Computed values

PBEsol+DMFT predicts that NbTaAl (P63/mmc) has a largest paramagnetic-state d-shell local moment at long times of 0.094 μB, a largest instantaneous d-shell magnetic moment of 1.750 μB and an effective mass enhancement of 1.054.

GGA-PBEsol predicts that MnFe4Co2Pd (I4/mmm) has a magnetic moment of 2.2 μB/atom.

r2SCAN meta-GGA gives cubic BaNbO3 (P = 3 GPa) a near-Fermi-level density of states (DOS, window half-width ≈ 0.2 eV) of 0.247 states/eV per atom.

DD-RSH-CAM predicts that alpha-cristobalite silica (P41212) has a calculated minimum vertical band gap of 10.73 eV. Experiment gives SiO2 (P42/mnm) an optical gap of 8.75 eV (single crystal, 290 K, optical absorption threshold).

GGA-PBEsol gives Ni3Cd (Pmm2) a magnetic moment of 0.2 μB/atom.

HSE06+D3 predicts that PdN2F14 (I4/m) ((001) in-plane biaxial strain of +4.5%) has an out-of-plane strain normal to (001) of -5.470 %.

HSE06 hybrid DFT predicts that Ni2Cu4Al (R3m) ((0001) in-plane biaxial strain of -2.4%) has a calculated band gap Eg of 0.0 eV.

r2SCAN meta-GGA predicts that Ba2Au6SiGe (P4mm) (P = 8 GPa) (remark: doubtful: the k-mesh, or the interpolation on it, may be too coarse) has a near-Fermi-level density of states (DOS, window half-width ≈ 0.2 eV) of 0.402 states/eV per atom.

HSE06 hybrid DFT gives SnSi7C2 (Imm2) a mean atomic volume of 15 A^3/atom.

HSE06 hybrid DFT gives In2Sc3BN6 (Pm) a calculated minimum vertical band gap of 2.277 eV.

r2SCAN meta-GGA predicts that V4MnRu (P4/mmm) (+3% shear, axes [100] and [001]) has a mean distance to the closest neighbouring atom of 2.508 Å, a shortest Ru–X distance (X in the first shell) of 2.555 Å and a longest Ru–neighbour distance in the first coordination sphere of 2.595 Å.

rev-vdW-DF2 predicts that SiBi4Te7 (P-3m1) (P = 8 GPa) has a mean atomic volume of 29 A^3/atom.

BEEF-vdW predicts that Fe2Al3Ga (Fd-3m) has a formation energy per atom of -0.2 eV atom⁻¹.

WC gives Sn8GePb7 (P-4) a near-Fermi-level density of states (DOS, window half-width ≈ 0.4 eV) of 0.203 states/eV per atom.

PBEsol+DMFT gives dinickel germanide (Ni2Ge) (P63/mmc) a largest paramagnetic-state d-shell local moment at long times of 0.084 μB, a largest instantaneous d-shell magnetic moment of 0.995 μB and an effective mass enhancement of 1.361.

r2SCAN meta-GGA gives ZrTa2Fe3 (P4/mmm) (AFM stacking of FM (100) layers) a near-Fermi-level density of states (DOS, window half-width ≈ 0.4 eV) of 0.731 states/eV per atom, a highest spin moment of any atom of 1.568 μB and an energy difference E − E(FM start) of -2.60 meV per Fe atom.